First-principles data

In experiments on CoFe (Pm-3m), the net moment is 2.42 μB/atom (at room temperature, by vibrating sample magnetometry, on an annealed powder). PBEsol gives monoclinic CoFe in No. 8 (+0.8% [100] uniaxial strain) a total magnetic moment per atom of 2.16 μB per atom. LDA predicts that MnNbAs2 in P-3m1 (+2% biaxial strain in the (0001) plane) has a total magnetic moment per atom of 0.55 μB per atom. r²SCAN gives orthorhombic CdVF5 in No. 63 a total magnetic moment per atom of 0.29 μB per atom. LDA predicts that trigonal VSnHfSe6 in No. 156 (in the VSnPtSe6 lattice) has a total magnetic moment per atom of 0.13 μB per atom. PBE+U gives rhombohedral ZnV3O7 in No. 148 a total magnetic moment per atom of 0.00 μB per atom. HSE06 predicts that cubic SrMnO3 in No. 221 (remark: not the ground state) has a total magnetic moment per atom of 0.60 μB per atom. PBE predicts that τ-Ti3Ni20B6 has a total magnetic moment per atom of 0.00 μB per atom. HSE06 predicts that rhombohedral Ni3SO6 in No. 146 (+1.5% biaxial (0001) strain at constant perpendicular cell length) (remark: not the ground state) has a total magnetic moment per atom of 0.60 μB per atom. PBE gives rhombohedral RuFe3Pb4 in No. 146 a total magnetic moment per atom of 0.93 μB per atom. r²SCAN gives orthorhombic FeCo3 in No. 25 (under biaxial strain of -3% in the (010) plane) a total magnetic moment per atom of 1.98 μB per atom. PBE gives tetragonal Pb2RuNbO6 in No. 123 a total magnetic moment per atom of 0.11 μB per atom. PBEsol predicts that spinel-type Fe2AlO4 (under biaxial strain of -0.75% in the (111) plane) has a total magnetic moment per atom of 1.29 μB per atom. PBE predicts that VSSe in P-6m2 (-1% biaxial strain in the (0001) plane) has a total magnetic moment per atom of 0.22 μB per atom. optB88-vdW gives trigonal WMo2ReS8 in No. 156 (under biaxial strain of +2% in the (0001) plane) a total magnetic moment per atom of 0.04 μB per atom. WC gives MnAl in Pm-3m a total magnetic moment per atom of 0.92 μB per atom. PBEsol gives tetragonal MnFe2Ga in No. 139 a total magnetic moment per atom of 0.00 μB per atom. LDA (VWN) gives tetragonal GdV2Ge2 in No. 139 (in the GdMn2Ge2 lattice) a total magnetic moment per atom of 1.39 μB per atom. LDA predicts that monoclinic LaVSe4 in No. 10 has a total magnetic moment per atom of 0.25 μB per atom. PBEsol gives Pr2MnN2Cl2 in I4/mmm a total magnetic moment per atom of 1.02 μB per atom. Experimentally, Fe2O3 (α (hematite), R-3c) has a saturation moment per atom of 0.002 μB (in a saturating field, along perpendicular to [111], weak ferromagnetic moment of canted antiferromagnet). HSE06 predicts that alpha-Fe2O3 in R-3c (spins ferromagnetic) has a total magnetic moment per atom of 2.00 μB per atom. LDA gives cubic Ba2ZrMoO6 in No. 225 (-3.6% [111] uniaxial strain) a total magnetic moment per atom of 0.00 μB per atom. PBEsol predicts that Fe2Co3Ni3 in P4mm (+4.5% biaxial strain in the (110) plane, other dimensions held) has a total magnetic moment per atom of 1.53 μB per atom. PBE gives monoclinic AgCuCr2Se4 in No. 8 (under biaxial strain of +1% in the (001) plane) a total magnetic moment per atom of 0.75 μB per atom. optB86b-vdW predicts that tetragonal Mn3NiN in No. 115 has a total magnetic moment per atom of 0.00 μB per atom. PBEsol predicts that orthorhombic MnFe4 in No. 69 has a total magnetic moment per atom of 1.85 μB per atom. LDA predicts that cubic MnCoPb in No. 216 has a total magnetic moment per atom of 1.13 μB per atom. PBEsol predicts that tetragonal V2FeAu in No. 123 (at a pressure of 8 GPa) (remark: doubtful) has a total magnetic moment per atom of 0.16 μB per atom. LDA gives V2Se3Te in Pmn21 a total magnetic moment per atom of 0.26 μB per atom. PBEsol predicts that rhombohedral InFe3O6 in No. 146 has a total magnetic moment per atom of 0.50 μB per atom. PBEsol gives monoclinic VRuS4 in No. 14 (at a pressure of 5 GPa) a total magnetic moment per atom of 0.49 μB per atom. PBE predicts that orthorhombic CoNiAl2 in No. 63 (+2% biaxial (001) strain at constant perpendicular cell length) has a total magnetic moment per atom of 0.14 μB per atom. Experimentally, unstrained GaFeO3 (orthorhombic Pc2_1n, Pna21) has a saturation moment per atom of 0.09 μB (ceramic, 5 K, vibrating sample magnetometry). r²SCAN predicts that GaFeO3 in R3c (on the lattice of InFeO3) has a total magnetic moment per atom of 1.00 μB per atom.